Computed values

r2SCAN+D3(BJ) run on W2Mo2S7Se in Pm finished: calculated smallest direct gap = 1.530 eV
PBE0@PBE run on HfS2Se2Sn in #156, under 1 GPa finished: calculated smallest direct gap = 2.816 eV
r²SCAN run on titanous chloride, sheet, with the lattice vectors of AlCl3 finished: electron affinity = 5.13 eV
SevenNet-0 (machine-learned potential) run on Hf2O6Ti in #139 finished: volume = 10.4 Å³/atom
PET-OMat-S (machine-learned potential) run on Ni3SbSn3 in #8, +1.5% biaxial strain parallel to (100) finished: energy relative to the unstrained cell = 4.028 meV/atom, mean in-plane stress, positive in tension = 2.245 GPa
vdW-DF-cx run on hcp nickel, FM finished: density of states within about 0.4 eV of the Fermi level = 1.707 states/eV per atom, spin polarisation near the Fermi level = -70.42 %, largest spin moment on one atom = 0.644 μB; vs lab value: Ni (Fm-3m): ordered moment 0.6 μB (for Ni, reduced to saturation at 0 K)
GGA-PBEsol run on GaBP2 in P-4m2 finished: bulk modulus = 117 GPa
SevenNet-l3i5 (machine-learned potential) run on Ag2Cu3 in #166 finished: bulk modulus = 115 GPa
PET-OMat-S (machine-learned potential) run on N6W5Zr in #162 finished: shear modulus (Hill average) = 219.9 GPa, Young's modulus (Hill average) = 544.8 GPa, elastic constant C11 = 567.1 GPa, elastic constant C12 = 247.4 GPa, elastic constant C13 = 183.5 GPa, elastic constant C33 = 778.4 GPa
SevenNet-0 (machine-learned potential) run on MgPd6Au in P4/mmm finished: volume = 16.0 Å³/atom
SevenNet-l3i5 (machine-learned potential) run on B2 MnNi finished: longitudinal speed of sound in a polycrystal = 5.768 km/s, transverse speed of sound in a polycrystal = 2.902 km/s, elastic Debye temperature = 418.4 K; vs lab value: MnNi (L1_0, P4/mmm): Debye temperature 422 K (calorimetric, low-temperature specific heat)
PBE+D3(BJ) run on NbS2Se2Sn in #187, under 1.5 GPa finished: density of states within about 0.2 eV of the Fermi level = 0.491 states/eV per atom
GGA-PBEsol run on Fe2OS in #166 (remark: not the ground state) finished: formation energy = -0.44 eV/atom
GGA-PBEsol run on CsW2O6 in Fd-3m finished: volume = 15.3 Å³/atom
SevenNet-l3i5 (machine-learned potential) run on Si8Ta3Zr in #8 finished: shear modulus (Hill average) = 58.68 GPa, Young's modulus (Hill average) = 157.9 GPa
MACE-MPA-0 (machine-learned potential) run on C4Nb3Ta in #12 finished: shear modulus (Hill average) = 188.2 GPa, Young's modulus (Hill average) = 478.0 GPa
LDA run on tungsten(IV) telluride, sheet finished: ionization energy = 4.98 eV
rev-vdW-DF2 run on Hf3N4Zr in #12 finished: density of states within about 0.2 eV of the Fermi level = 0.297 states/eV per atom
r²SCAN run on tantalum disulphide, sheet, biaxial in-plane strain ε = +1.5% finished: work function = 5.16 eV
PBE+D4 run on calcium carbonate in #62, under uniaxial strain of -2% in the [001] direction finished: calculated band gap = 4.75 eV
MACE-MPA-0+D3(BJ) (machine-learned potential) run on La2LuO6Y in #6, under uniaxial strain of -1% in the [001] direction finished: energy relative to the unstrained cell = 0.411 meV/atom, uniaxial stress, positive in tension = -0.933 GPa
GGA-PBE run on GaIn2O6Sc in #187 finished: lowest optical phonon at the zone centre (negative if imaginary) = 75.25 cm⁻¹, mean electronic relative permittivity = 4.675, long-wavelength refractive index (mean over directions) = 2.162
rVV10 run on Al2I2P2Zn in #160, under 1 GPa finished: lattice constant a = 3.941 Å, lattice constant c = 83.12 Å, density = 3.878 g/cm³, mean distance to the nearest neighbour = 2.554 Å, shortest distance from Al to its first shell of neighbours = 2.338 Å, longest distance from Al to its first shell of neighbours = 2.975 Å
RPBE+D3 run on GaInSe2 in #187 (remark: doubtful: it includes the strain energy of another functional's geometry) finished: formation energy = -0.58 eV/atom